trigonal SnSSe (P-3m1), 2 GPa by HSE06@PBE → computed band gap E<sub>g</sub> 1.1 eV; vs observed: SnSSe (alloy, P-3m1): band gap = 1.59 eV (nanostructure, diffuse reflectance)
rhombohedral In<sub>2</sub>SeS (R3m), (0001) biaxial strain, ε = +1.5% by PBE+D3 → computed band gap E<sub>g</sub> 0.2 eV
trigonal SnHgZnTe<sub>3</sub> (P3m1) by r2SCAN → computed band gap E<sub>g</sub> 0.6 eV
Sc2GeSb2S7 (P-3m1) by rev-vdW-DF2 (remark: doubtful) → computed band gap E<sub>g</sub> 0.7 eV
orthorhombic CoPtNiAl (Pmmm) by r2SCAN → computed band gap E<sub>g</sub> 0.0 eV
trigonal InGa<sub>2</sub>Sb<sub>3</sub> (P3m1) by r2SCAN → computed band gap E<sub>g</sub> 0.0 eV
monoclinic TaNbO<sub>5</sub> (Pm), uniaxial strain ∥ [100]: -2.25%, transverse dimensions constant by PBEsol → computed band gap E<sub>g</sub> 1.5 eV
B4 ZnO, 5 GPa by HSE06@PBE → computed band gap E<sub>g</sub> 2.5 eV; vs observed: ZnO (wurtzite, P63mc) at ambient pressure: band gap = 3.2 eV
rock-salt CsCl (Fm-3m) by PBE → computed band gap E<sub>g</sub> 4.8 eV; vs observed: CsCl (Pm-3m): band gap = 8.1 eV
B27 FeB by r2SCAN → computed band gap E<sub>g</sub> 0.0 eV; vs observed: band gap = 0 eV (a metal, no gap)
tetragonal ScTiTaO<sub>6</sub> (P4<sub>2</sub>nm) by HSE06 → computed band gap E<sub>g</sub> 3.8 eV
orthorhombic Ge<sub>3</sub>Si<sub>3</sub>N<sub>8</sub> (Imm2), (001) biaxial strain, ε = +2% by HSE06@PBE → computed band gap E<sub>g</sub> 3.2 eV
NbW3Se8 (Imm2) by r²SCAN+rVV10 → computed band gap E<sub>g</sub> 0.0 eV
cubic Sr<sub>2</sub>FeH<sub>6</sub> (Fm-3m) by GW (G₀W₀@PBE) → computed band gap E<sub>g</sub> 2.4 eV
yavapaiite-type BaSnP<sub>2</sub>O<sub>8</sub>, +2.4% [001] uniaxial strain by HSE06@PBE → computed band gap E<sub>g</sub> 5.8 eV; vs observed: unstrained BaSnP2O8 (C2/m): optical gap = 3.65 eV (UV absorption edge, UV-Vis absorption)
rhombohedral Sc<sub>5</sub>Al<sub>2</sub>N<sub>7</sub> (R-3m), -1% [0001] uniaxial strain by PBEsol → computed band gap E<sub>g</sub> 0.2 eV